Within GGA-PBEsol, TaNbCN (P3m1, no. 156) (-0.75% axial strain in the [0001] direction) is found to have an a-axis lattice constant of 3.244 Å, a lattice parameter c of 5.832 Å, a volumetric mass density of 9.370 g/cm^3, an average nearest-neighbor distance of 2.024 Å, a minimum first-shell distance around C of 2.020 Å and a largest C–ligand distance in the first coordination shell of 2.077 Å.

Within GGA-PBE, a two-dimensional (2D) nanosheet of copper(I) bromide (remark: doubtful) is found to have an a-axis lattice constant of 3.887 Å.

Al$_{2}$AsPO$_{8}$ (I$\bar{4}$, no. 82) was studied in GGA-PBEsol, where its a-axis lattice constant equals 7.156 Å, its lattice parameter c equals 14.99 Å, its volumetric mass density equals 2.490 g/cm^3 and its average nearest-neighbor distance equals 1.644 Å.

Within GGA-PBEsol, CsKAgInCl$_{6}$ (P4/nmm, no. 129) is found to have an a-axis lattice constant of 7.299 Å, a lattice parameter c of 10.30 Å, a volumetric mass density of 3.675 g/cm^3 and an average nearest-neighbor distance of 2.751 Å.

Co$_{9}$Zn$_{7}$Sb$_{2}$As$_{6}$ (Fm$\bar{3}$m, no. 225) was studied in GGA-PBE, where its a-axis lattice constant equals 11.35 Å.

Within GGA-PBEsol, Ga3P2As (P3m1) is found to have an a-axis lattice constant of 3.897 Å, a lattice parameter c of 9.547 Å, a volumetric mass density of 4.577 g/cm^3 and an average nearest-neighbor distance of 2.368 Å.

Within PBE+U, Na2LiFeF6 (P21/c) is found to have an a-axis lattice constant of 5.420 Å, a unit-cell edge length b of 5.588 Å, a lattice parameter c of 9.437 Å and a β (conventional cell) of 124.7 °.

Within GGA-PBEsol, ordered Ga$_{0.875}$Al$_{0.125}$P (P$\bar{4}$m2, no. 115) (under biaxial strain of +2.4% in the (001) plane) is found to have an a-axis lattice constant of 3.942 Å, a lattice parameter c of 21.27 Å, a volumetric mass density of 3.832 g/cm^3, an average nearest-neighbor distance of 2.377 Å, a minimum first-shell distance around Ga of 2.376 Å and a largest Ga–ligand distance in the first coordination shell of 2.380 Å.

Within GGA-PBE, intermetallic MnGa$_{4}$ (Im$\bar{3}$m, no. 229) is found to have an a-axis lattice constant of 5.602 Å, a volumetric mass density of 6.306 g/cm^3 and an average nearest-neighbor distance of 2.426 Å. Measurements on it find a = 5.596 Å (cubic PtHg4 type, 300 K, powder X-ray diffraction).

Within PBE+D3(BJ), ReSTe (P$\bar{6}$m2, no. 187) is found to have an a-axis lattice constant of 3.293 Å, a lattice parameter c of 12.71 Å, a volumetric mass density of 9.626 g/cm^3 and an average nearest-neighbor distance of 2.552 Å.

manganese telluride (P6$_{3}$/mmc, no. 194) (at 2 gigapascals) was studied in GGA-PBEsol, where its a-axis lattice constant equals 3.925 Å, its lattice parameter c equals 6.131 Å, its volumetric mass density equals 7.410 g/cm^3, its average nearest-neighbor distance equals 2.736 Å, its minimum first-shell distance around Mn equals 2.736 Å and its largest Mn–ligand distance in the first coordination shell equals 3.065 Å. Measurements on MnTe (P63/mmc) at ambient pressure find a = 4.155, c = 6.711 Å (diffraction). Measurements on MnTe (hexagonal, P63/mmc) at ambient pressure find a density of 6 g/cm³ (298 K).

Within GGA-PBE, SrPbTiSnO$_{6}$ (F$\bar{4}$3m, no. 216) is found to have an a-axis lattice constant of 8.075 Å, a volumetric mass density of 7.031 g/cm^3 and an average nearest-neighbor distance of 2.157 Å.

Within r²SCAN, ordered W$_{0.4}$Mo$_{0.6}$ (C2/m, no. 12) (+0.75% axial strain in the [100] direction) is found to have an a-axis lattice constant of 9.975 Å, a unit-cell edge length b of 3.155 Å, a lattice parameter c of 7.083 Å, a volumetric mass density of 13.73 g/cm^3, an average nearest-neighbor distance of 2.733 Å and a minimum first-shell distance around W of 2.735 Å.

Within GGA-PBE, InGaAsSb (R3m, no. 160) is found to have an a-axis lattice constant of 4.387 Å, a lattice parameter c of 21.48 Å, a volumetric mass density of 5.306 g/cm^3 and an average nearest-neighbor distance of 2.590 Å.

Within PBE+D3(BJ), VMoS2Se2 (P-6m2) (at 3 GPa) is found to have an a-axis lattice constant of 3.175 Å, a lattice parameter c of 11.87 Å, a volumetric mass density of 5.910 g/cm^3, an average nearest-neighbor distance of 2.423 Å, a minimum first-shell distance around Se of 2.445 Å and a largest Se–ligand distance in the first coordination shell of 2.445 Å.

Within PBE+U, Ca3Cr2O6 (I4/mmm) is found to have an a-axis lattice constant of 3.872 Å and a lattice parameter c of 18.84 Å.